DFT results

| Compound | Space group | Functional | Mean atomic volume [Å³ per atom] | experiment |
|---|---|---|---|---|
| Cs<sub>3</sub>Cu<sub>2</sub>HgF<sub>9</sub> | P-3m1 | DFT-r2SCAN | 16 | - |
| Hf2Ge | P-62m | DFT-r2SCAN | 19 | - |
| Nb<sub>2</sub>Mn<sub>3</sub>Fe | P6<sub>3</sub>/mmc | DFT-r2SCAN | 14 | - |
| HfNi<sub>5</sub>Sb | P4/mmm | DFT-r2SCAN | 14 | - |
| NaInSn<sub>2</sub>Br<sub>6</sub> | P1 | r2SCAN+rVV10 | 34 | - |
| NaTlNpCl<sub>5</sub> | C2/c | r2SCAN+rVV10 | 31 | - |
| NdGdOs<sub>2</sub>P<sub>2</sub>O<sub>2</sub> | P4mm | DFT-r2SCAN | 16 | - |
| Y<sub>5</sub>Sb<sub>4</sub>P | I4/mmm | r2SCAN+rVV10 | 28 | - |
| AgInMoO<sub>5</sub> | C2/c | DFT-r2SCAN | 15 | - |
| ScAl<sub>2</sub> | P6<sub>3</sub>/mmc | DFT-r2SCAN | 18 | - |
| Ru<sub>2</sub>RhPt | Pmma | DFT-r2SCAN | 14 | - |
| Cs<sub>2</sub>TlMoF<sub>6</sub> | Fm-3m | r2SCAN+U | 21 | volume 20.72 Å³/atom (diffraction) |
| FePd<sub>2</sub>Au<sub>3</sub> | P-1 | DFT-r2SCAN | 16 | - |
| Sc<sub>2</sub>MgFe | P4/mmm | DFT-r2SCAN | 20 | - |
| YCo<sub>4</sub>Ga<sub>8</sub> | I4/mmm | DFT-r2SCAN | 14 | - |
| Ba<sub>3</sub>BiO<sub>6</sub> | R-3 | DFT-r2SCAN | 18 | - |